Simulation summary

With PBE, we obtain for the Cu3Sc (1 0 0) surface (space group I4/mmm) (7.9 Å slab) a DOS within ~0.2 eV of EF of 0.619 states/eV per atom.

Calculations on the Al3CuNi (11-20) surface (space group P3m1) (8.1 Å slab) with LDA (remark: doubtful: it includes the strain energy of another functional's geometry) yield a specific surface energy of 1.64 J m-2.

With PBEsol, we obtain for a (001)-oriented film of TiO2 (~14 Å thick, outermost O replaced by S) a VBM depth below vacuum of 7.19 eV.

Calculations on a (11-20)-oriented film of AgAu (approximately 9 Å thick, {110} in cubic notation, with lithium replacing the outermost silver) with PBEsol yield an E_vac − EF of 3.93 eV.

Calculations on a freestanding sheet of ordered In0.5Ga0.5Se (space group P63mc) (4 monolayers) with PBE+D3(BJ) (remark: doubtful) yield a VBM depth below vacuum of 5.00 eV.

Calculations on the ordered Mg0.75Zn0.25O (0 1 0) surface (space group C2/m) (7.5 Å slab) with PBEsol yield an E_vac − E_CBM of 3.29 eV.

With PBE+D3(BJ), we obtain for 2H-TaS2 (space group P63/mmc) a cell volume per atom of 18.4 A^3/atom. When TaS2 (P63/mmc) is measured, the volume is 19.18 Å³/atom (diffraction).

Calculations on ordered Ge0.5Si0.5O2 (space group C2221) with HSE06@PBE yield a theoretical widest band gap in the vicinity of the Fermi level of 6.301 eV and a theoretical occupied-unoccupied gap of 6.301 eV.

With PBEsol, we obtain for the SnZnCTe (11-20) surface (space group R3m) (3.8 Å slab) a ⟨dNN⟩ of 2.171 Å, a vertical distance between the film's topmost and bottommost nuclei of 2.355 Å and a shortest nearest-neighbor distance of 1.920 Å.

Calculations on the SnSi2 (1 0 0) surface (space group I-4m2) (4.1 Å slab, dangling bonds saturated with H) with PBE yield a theoretical minimum direct band gap of 1.331 eV.

Calculations on SiTe2 (space group I-42d) with SevenNet-l3i5 (machine-learned potential) yield a cell volume per atom of 35.9 A^3/atom.

Calculations on the (100) surface of D023 ZrAl3 (space group I4/mmm) (10.0 Å film) with PET-OMAD-S (machine-learned potential) yield a specific surface energy of 1.72 J m-2.